Simulation summary

[GW (G0W0@PBE)] α-O3W (#129): theoretical electronic band gap = 1.1 eV [expt.: O3W (P21/c): band gap = 2.6 eV]
[HSE06@PBE] (110)-oriented BrCs2I surface (#123), thickness t = 6.2 Å: theoretical electronic band gap = 4.6 eV
[GLLB-SC] (100)-oriented SeTe5 surface (#5), thickness t = 5.8 Å: theoretical electronic band gap = 0.4 eV
[mBJ] ilmenite-type MgO3Sn (#148): theoretical electronic band gap = 4.4 eV [expt.: MgO3Sn (phase not stated): optical gap = 3.38 eV (film, direct allowed, spray-deposited from 1:1 Mg:Sn solution, annealed at 500 C, Tauc plot)]
[PBE+D3] Al2As5In3 (#44): theoretical electronic band gap = 0.5 eV
[HSE06@PBE] (11-20)-oriented CsLiS surface (#194), thickness t = 8.5 Å: theoretical electronic band gap = 3.0 eV
[DFT-LDA] MoSe3TeW (#10), two-dimensional crystal, 2-layer: theoretical electronic band gap = 1.1 eV
[DFT-LDA] NbO8Ta2W (#2): theoretical electronic band gap = 0.0 eV
[PW91] InTe (Fm-3m), (001) surface, 9.4 Å film: theoretical electronic band gap = 0.0 eV [expt.: bulk InTe (tetragonal TlSe-type, I4/mcm): band gap = 0.4 eV (77 K, scanning tunnelling spectroscopy)]
[HSE06@PBE] (110)-oriented SeZn surface, thickness t = 12.0 Å: theoretical electronic band gap = 2.7 eV [expt.: bulk SeZn (cubic, F-43m): band gap = 2.67 eV (300 K)]
[PW91] (001)-oriented CoNiSi2 surface (#4), thickness t = 8.8 Å: theoretical electronic band gap = 0.0 eV
[HSE06@PBE] (010)-oriented GeN2Zn surface (#14), thickness t = 15.9 Å: theoretical electronic band gap = 2.9 eV [expt.: bulk GeN2Zn (orthorhombic, Pna21): band gap = 3.3 eV (direct)]
[GGA-PBE] GeSi (#44): theoretical electronic band gap = 0.6 eV [expt.: Si0.5Ge0.5 (alloy, amorphous): optical gap = 1.43 eV (film, hydrogenated a-Si,Ge:H, about 50 at.% Ge, magnetron sputtered, Tauc plot)]
[GGA-PBEsol] HfO8Si2Sn (#119): theoretical electronic band gap = 2.6 eV
[PBE0] AlNbO4 (Pbcn), (010) surface, 11.3 Å film: theoretical electronic band gap = 5.0 eV
[HSE06@PBE] (001)-oriented SZn surface (#136), thickness t = 15.2 Å: theoretical electronic band gap = 3.5 eV [expt.: bulk SZn (phase not stated): band gap = 3.68 eV (bulk, approximate value)]
[HSEsol] Br4CaCd (#12), two-dimensional crystal, 1 ML: theoretical electronic band gap = 4.5 eV
[HSE06@PBE] (111)-oriented CaCl2 surface (#225), thickness t = 11.5 Å: theoretical electronic band gap = 6.5 eV [expt.: bulk CaCl2 (Pnnm): band gap = 10.5 eV (single crystal, XPS and quantum yield)]
[GGA-PBEsol] (11-20)-oriented Co3Ge2 surface (#187), thickness t = 7.8 Å: theoretical electronic band gap = 0.0 eV
[HSE06@PBE] (11-20)-oriented CdMgSTe surface (#156), thickness t = 4.3 Å: theoretical electronic band gap = 3.5 eV
[HSE06 hybrid DFT] rock-salt NY: theoretical electronic band gap = 1.1 eV [expt.: band gap = 1.5 eV]
[r2SCAN meta-GGA] (10-10)-oriented Mg2Pb surface (#164), thickness t = 8.8 Å: theoretical electronic band gap = 0.0 eV
[vdW-DF-cx] (010)-oriented Al3CoCuNi surface (#38), thickness t = 6.1 Å: theoretical electronic band gap = 0.0 eV
[HSE06@PBE] AlGa2P3 (#156): theoretical electronic band gap = 2.3 eV
[RPBE] GeSeSnTe (#38): theoretical electronic band gap = 0.0 eV
[DFT-LDA] Cl3I3PbTi (#143): theoretical electronic band gap = 1.2 eV
[GGA-PBEsol] (001)-oriented Hf3S4 surface (#12), thickness t = 5.6 Å: theoretical electronic band gap = 0.0 eV
[GGA-PBE] Al4AsGaSb4 (#1) (remark: doubtful: it relaxed to a cell whose proportions differ from the given one's by over 8%): theoretical electronic band gap = 0.7 eV
[PBE+D3] MgN6Si3Zn2 (#8): theoretical electronic band gap = 1.0 eV
[HSE06@PBE] cubic CsPbCl3 (Pm-3m): theoretical electronic band gap = 2.7 eV
[GGA-PBEsol] (100)-oriented Si3Sn surface (#31), 10.1 Å slab, dangling bonds saturated with H: theoretical electronic band gap = 0.9 eV
[WC] GaInN2 (#156): theoretical electronic band gap = 0.4 eV [expt.: In0.5Ga0.5N (alloy, wurtzite, P63mc): band gap = 1.75 eV (film, 295 K, optical absorption)]